At the r2SCAN+rVV10 shifted to the HSE06 gap level, Rb₂SeI₂Br₄ (I4/m) shows a refractive index at long wavelengths of 2.45, an electronic permittivity of 6.01, a refractive index at 589 nm of 3.01, a birefringence at long wavelengths of 0.329, a birefringence at 589 nm of 0.853 and an onset of direct absorption at 1 per μm of 2.22 eV.
At the r2SCAN+U shifted to the HSE06 gap level, Na₃Sc₃MoO₈ (C2/m) shows a refractive index at long wavelengths of 1.96, an electronic permittivity of 3.85, a refractive index at 589 nm of 2.02, a birefringence at long wavelengths of 0.193, a birefringence at 589 nm of 0.221 and an onset of direct absorption at 1 per μm of 3.47 eV.
At the r2SCAN+rVV10 shifted to the HSE06 gap level, Ba₃GeS₅ (Pnma) shows a refractive index at long wavelengths of 2.23, an electronic permittivity of 4.99, a refractive index at 589 nm of 2.33, a birefringence at long wavelengths of 0.036, a birefringence at 589 nm of 0.048 and a Abbe number of 17.
At the r2SCAN+rVV10 shifted to the HSE06 gap level, C11H10O4 (P-1) shows a refractive index at long wavelengths of 1.74, an electronic permittivity of 3.02, a refractive index at 589 nm of 1.78, a birefringence at long wavelengths of 0.284, a birefringence at 589 nm of 0.321 and a Abbe number of 22.
At the r2SCAN shifted to the HSE06 gap+SOC level, YBiS₃ (P2₁/m) shows a refractive index at long wavelengths of 2.79, an electronic permittivity of 7.81, a refractive index at 589 nm of 3.26, a birefringence at long wavelengths of 0.295, a birefringence at 589 nm of 0.575 and an onset of direct absorption at 1 per μm of 2.18 eV.
At the r2SCAN+rVV10 shifted to the HSE06 gap level, AgCu₅Cl₁₂ (P1̄) shows a refractive index at long wavelengths of 2.16, an electronic permittivity of 4.67, a refractive index at 589 nm of 2.37, a birefringence at long wavelengths of 0.387, a birefringence at 589 nm of 0.710 and an onset of direct absorption at 1 per μm of 1.83 eV.
According to r2SCAN shifted to the HSE06 gap, Rb₂HgF₅ (C2/c) has a refractive index at long wavelengths of 1.60, an electronic permittivity of 2.55, a refractive index at 589 nm of 1.68, a birefringence at long wavelengths of 0.167, a birefringence at 589 nm of 0.409 and an onset of direct absorption at 1 per μm of 1.56 eV.
According to r2SCAN+rVV10 shifted to the HSE06 gap, BaSnTe2 (P4/mmm) has a refractive index at long wavelengths of 3.96, an electronic permittivity of 15.7, a refractive index at 589 nm of 3.95, a birefringence at long wavelengths of 0.152, a birefringence at 589 nm of 0.529 and an onset of direct absorption at 1 per μm of 1.10 eV.
According to r2SCAN+rVV10 shifted to the HSE06 gap, gallium(II) sulfide (C2/m) has a refractive index at long wavelengths of 2.50, an electronic permittivity of 6.26, a refractive index at 589 nm of 2.65, a birefringence at long wavelengths of 0.086, a birefringence at 589 nm of 0.086 and a Abbe number of 13. When GaS (P63/mmc) is measured, the refractive index is 2.715 (at 633 nm). When GaS (beta, hexagonal layered, P63/mmc) is measured, the electronic permittivity is 6.54 (single crystal, in the basal plane, 300 K, refractive index dispersion from transmission and reflection).
At the r2SCAN+U shifted to the HSE06 gap level, Li₄CoFe₃(PO₄)₄ (Pm) shows a refractive index at long wavelengths of 1.70, an electronic permittivity of 2.90, a refractive index at 589 nm of 1.72, a birefringence at long wavelengths of 0.013, a birefringence at 589 nm of 0.011 and a Abbe number of 58.
At the r2SCAN+rVV10 shifted to the HSE06 gap level, CsEuI₃ (P4/mbm) shows a refractive index at long wavelengths of 1.78, an electronic permittivity of 3.17, a refractive index at 589 nm of 1.82, a birefringence at long wavelengths of 0.001, a birefringence at 589 nm of 0.001 and a Abbe number of 25.
According to r2SCAN shifted to the HSE06 gap, Ca₃ScRhO₆ (R3̄c) has a refractive index at long wavelengths of 2.07, an electronic permittivity of 4.29, a refractive index at 589 nm of 2.12, a birefringence at long wavelengths of 0.155, a birefringence at 589 nm of 0.174 and a Abbe number of 30.